TlHSe (Pm) by AK13 -> mean electronic relative permittivity 5.426, long-wavelength refractive index (mean over directions) 2.329
ordered Mg$_{0.5}$Zn$_{0.5}$O (R3m, No. 160), under an applied pressure of 6 GPa by ωB97X -> computed smallest direct gap 8.547 eV; vs experiment: Mg0.5Zn0.5O (alloy, P63mc): band gap = 4.5 eV (film)
ordered SnS$_{0.5}$Se$_{1.5}$ (C2/m, No. 12) by rVV10 -> mean distance from the Sn site to its 6 nearest neighbours 2.744 Å
Pb$_{5}$Si$_{3}$ (Cm, No. 8) by DFT (PBEsol) -> volume 32.3 Å³/atom
NbSi$_{2}$Ta$_{2}$ (P4/mbm, No. 127) by DFT (r2SCAN) -> computed band gap 0.00 eV
As$_{2}$CdMgNa$_{2}$ (P$\bar{4}$m2, No. 115) by DFT (r2SCAN) -> computed smallest direct gap 0.864 eV
In$_{2}$Pd (I4/mcm, No. 140), under biaxial strain of +1.6% in the (100) plane, other dimensions fixed by hybrid DFT (HSE06) -> computed band gap 0.00 eV
C$_{2}$GeSiTi$_{4}$ (P$\bar{6}$m2, No. 187) by DFT (PBEsol) -> formation energy -0.90 eV/atom
TiSi3C4 (P-4m2) by DFT-LDA -> volume 10.7 Å³/atom
FeInIrZr (F$\bar{4}$3m, No. 216) by DFT (PBEsol) -> volume 15.9 Å³/atom
Al$_{3}$Ni$_{2}$V (P4/mmm, No. 123) by DFT (PBEsol) (remark: without LO-TO splitting) -> highest zone-center phonon frequency 358 cm-1
AuCaSr$_{2}$ (Amm2, No. 38) by MS-B86bl -> computed band gap 0.00 eV
STeTi (C2/m, No. 12) by SevenNet-l3i5 (machine-learned potential) (remark: doubtful: it includes the strain energy of another functional's geometry) -> formation energy -1.00 eV/atom
MgNbSb (P4/nmm, No. 129) by DFT (PBEsol) -> resistivity times mean free path, ρλ (along c) 26.59 10⁻¹⁶ Ω m²
Be$_{3}$Fe (P4/mmm, No. 123), -1.6% uniaxial strain parallel to [110] by hybrid DFT (HSE06) (remark: not the ground state; doubtful: it relaxed to a cell whose proportions differ from the given one's by over 8%) -> computed band gap 0.00 eV
As$_{4}$La$_{2}$NiPd$_{3}$ (C222, No. 21) by DFT (PBEsol) -> volume 18.4 Å³/atom